Within PBEsol, MoFe₂B₄ in Immm, no. 71 ([001] axis strained uniaxially by -0.75%) is found to have a density of states within about 0.2 eV of the Fermi level of 0.527 states/eV per atom, a spin polarisation near the Fermi level of -60.77 %, a largest spin moment on one atom of 0.701 μB, an energy relative to the unstrained cell of 0.726 meV/atom and a uniaxial stress, positive in tension of -3.829 GPa.
NiAs-type chromium monoantimonide (biaxially strained by +3.6% in the (10-10) plane, cell otherwise fixed) was studied in PBEsol, where its density of states within about 0.2 eV of the Fermi level equals 0.567 states/eV per atom, its mean Fermi velocity equals 4.584 10⁵ m/s, its spin polarisation near the Fermi level equals 34.01 %, its largest spin moment on one atom equals 2.856 μB, its energy relative to the unstrained cell equals 27.12 meV/atom and its mean in-plane stress, positive in tension equals 5.906 GPa. When unstrained CrSb (B8_1 (NiAs type), P63/mmc) is measured, the ordered moment is 2.7 μB (for Cr, given as 2S, below Neel point, neutron diffraction).
C15 ScIr2 in Fd-3m was studied in MACE-MPA-0 (machine-learned potential), where its volume equals 16.8 Å³ per atom. As measured, it has a volume of 16.53 Å³/atom (diffraction).
SrNiSi₂O₆ in C2/c, no. 15 was studied in PET-OMat-S (machine-learned potential), where its bulk modulus equals 110 GPa.
Within HSE06@PBE, ordered AlP₀.₈₇₅As₀.₁₂₅ in Cm, no. 8 ((010) biaxial strain, ε = -1%) is found to have a calculated smallest direct gap of 1.282 eV.
Sr₂RuNbO₆ in I4/m, no. 87 was studied in PBEsol, where its density of states within about 0.2 eV of the Fermi level equals 0.336 states/eV per atom, its spin polarisation near the Fermi level equals -70.91 % and its largest spin moment on one atom equals 0.744 μB.
Ni2RuCuAl2 in P-4m2 (at 10 GPa) was studied in PBE, where its volume equals 14.3 Å³ per atom.
CdZnGe₂O₆ in R3, no. 146 was studied in MACE-MPA-0 (machine-learned potential), where its formation energy equals -1.63 eV per atom.
NaLiCu₂Te₂ in P-3m1, no. 164 was studied in PBE, where its formation energy equals -0.51 eV per atom.
Within SevenNet-0 (machine-learned potential), Mn₃PtNi₂Sb₃ in P3m1, no. 156 ((0001) biaxial strain, ε = -1%) is found to have an energy relative to the unstrained cell of 1.347 meV/atom and a mean in-plane stress, positive in tension of -1.162 GPa.
Within TASK, Zr₂HfSiO₈ in I-4m2, no. 119 is found to have a calculated band gap of 5.43 eV.
Within PBEsol, AlBAs₂ in R3m, no. 160 is found to have a volume of 18.2 Å³ per atom.
Ca₃ZnF₈ in Cmmm, no. 65 was studied in MACE-MPA-0 (machine-learned potential), where its volume equals 15.4 Å³ per atom.
Within WC, BaSrHf₂O₆ in Fm-3m, no. 225 is found to have a volume of 14.1 Å³ per atom.
Within PBE, a sheet of ordered InSe₀.₅S₀.₅ (+2.4% in-plane biaxial strain) (remark: doubtful) is found to have an ionization energy of 6.12 eV.
ordered Cd₀.₅Hg₀.₅S in P-4m2, no. 115 ((001) biaxial strain, ε = -1.5%) was studied in GW (G0W0 from PBE), where its calculated smallest direct gap equals 0.704 eV.